Formula & Symmetry & Case & Theory & Result & expt. \\
\hline
K3CdGa8 & I-4m2 & - & r2SCAN & volume per atom 24.9 Å^3/atom & - \\
CsScF4 & P4/mmm & - & r2SCAN & magnetization M 0.00 Bohr magnetons per atom & - \\
Pd2SbI2 & R3m & - & r2SCAN+rVV10 & magnetization M 0.00 Bohr magnetons per atom & - \\
CdMgCa & P4/nmm & wavelength: 1000, thickness: 10 & PBEsol, for the best-conducting or the mean polarisation & lowest plasmon resonance energy (max-conductivity or avg. polarization) 8.47 eV & - \\
AgLiTe & P6$_3$mc & - & HSE06 & calculated E$_{gap}$ 1.17 eV & - \\
YCl$_3$ & C2/m & - & r2SCAN+D4 & density 2.63 g/cm³ & density 2.67 g/cm³ \\
Ba3ReN3 & P63/m & - & r2SCAN+rVV10 & largest principal plasma frequency 1.58 eV; largest minus smallest principal plasma frequency 0.31 eV & - \\
V$_4$SiSb$_2$ & I4/mcm & - & r2SCAN+rVV10 & volume per atom 16.7 Å^3/atom & - \\
Li$_3$As & P6$_3$/mmc & - & r2SCAN & volume per atom 15.9 Å^3/atom & volume 16.27 Å³/atom (diffraction) \\
GaO(OH) & R3m & - & r2SCAN+rVV10 & magnetization M 0.00 Bohr magnetons per atom & - \\
Al$_2$In$_2$Si$_3$O$_{10}$ & Fdd2 & gap: G0W0 & the Bethe-Salpeter equation (on r2SCAN's bands) & lowest singlet exciton binding energy from the Bethe–Salpeter equation 1.255 eV; energy separation from S$_1$ to the first bright excitonic state 0.000 meV; E(first non-dark singlet) − E(S$_1$) 0.000 meV; total oscillator strength f$_{tot}$ of the first bright exciton 2.99 per nm³; lowest bright exciton oscillator strength for optimally polarised light 9.0 per nm³; energy of the lowest singlet exciton relative to the lowest triplet 1145.7 meV & - \\
InI$_3$ & R$\bar{3}$ & - & r2SCAN+rVV10 & density 5.28 g/cm³; decomposition energy (negative if stable) -131 meV atom⁻¹; E$_{coh}$ 2.37 eV atom⁻¹ & InI3 (P21/c): cohesive energy 2.06 eV per atom (heats of formation); InI3 (monoclinic, P21/c): density 4.69 g/cm³ (298 K) \\